cubic CuS₂ (copper sulfide) [Pa3̄] | PET-OMAD-S (machine-learned potential) | volume 15.5 Å³ per atom [experimental value: volume = 16.17 Å³/atom (diffraction)]
tetragonal Nb₄TiN₅ (niobium titanium nitride) [I4/mmm], (110)-oriented surface, 4.4 Å slab | r2SCAN | density of states within about 0.2 eV of the Fermi level 0.563 states/eV per atom
(010) orthorhombic intermetallic W₄Ag surface [Fmmm], 6.7 Å slab | PBE | density of states within about 0.2 eV of the Fermi level 0.940 states/eV per atom
α-quartz GeO₂ [P3₂21] | PBEsol | volume 13.6 Å³ per atom [experimental value: volume = 13.53 Å³/atom (diffraction)]
delta-CsPbI3 [Pnma], (010) surface, 4.8 Å film | PBEsol | mean distance to the nearest neighbour 3.132 Å | distance between the film's outermost nuclei 5.333 Å | shortest distance between two atoms 2.939 Å
monoclinic Mo₂CoS₄ (molybdenum cobalt sulfide) [C2/m] | r2SCAN | density of states within about 0.2 eV of the Fermi level 0.380 states/eV per atom
(101) phi-AgIn₂ surface, 6.5 Å slab | revPBE (remark: doubtful) | density of states within about 0.2 eV of the Fermi level 0.466 states/eV per atom
rhombohedral KNbO₃ [R3m] | PBE | lattice constant a 5.735 Å | lattice constant c 7.059 Å | density 4.459 g/cm³ | mean distance to the nearest neighbour 2.071 Å | mean distance from K to its 12 nearest neighbours 2.875 Å [experimental value: KNbO3 (rhombic, Amm2): density = 4.64 g/cm³]
monoclinic In₄AlP₃As₂ [Cm], neutral phosphorus-site vacancy (next to 4 In), 30-atom supercell | PBEsol | mean outward shift of the defect site's first shell of neighbours -0.326 Å | largest shift of a host atom 0.613 Å
tetragonal CdAs₂ (cadmium arsenide) [I4₁22], substitutional selenium on the arsenic site, 1/16 substitution | r2SCAN | lattice constant a 8.017 Å | lattice constant c 4.802 Å | mean distance from the doped site to its 4 nearest neighbours 2.689 Å | change in volume per atom 1.148 %
tetragonal ZrTaC₂ (zirconium tantalum carbide) [P4/mmm], neutral tantalum-site vacancy, 32-atom supercell | PBE | mean outward shift of the defect site's first shell of neighbours 0.119 Å | largest shift of a host atom 0.153 Å
Mg2Zn3CdO6 [Cm] | PBE | density 4.813 g/cm³ | mean distance to the nearest neighbour 2.008 Å | lattice constant a 12.18 Å | lattice constant b 3.338 Å | lattice constant c 7.941 Å | β of the conventional cell 104.5 °
CaH2 [Fm-3m] | LDA | volume 12.4 Å³ per atom [experimental value: CaH2 (Pnma): volume = 12.23 Å³/atom (293 K, diffraction)]
Hf4C3N [Pm-3m] | PBEsol | density of states within about 0.4 eV of the Fermi level 0.177 states/eV per atom
B4 MgO | PET-OMAD-S (machine-learned potential) | volume 11.9 Å³ per atom [experimental value: MgO (Fm-3m): volume = 9.34 Å³/atom (diffraction)]
L12 ScPt3 [Pm-3m], (111) surface, 6.9 Å film | PBE | work function 4.85 eV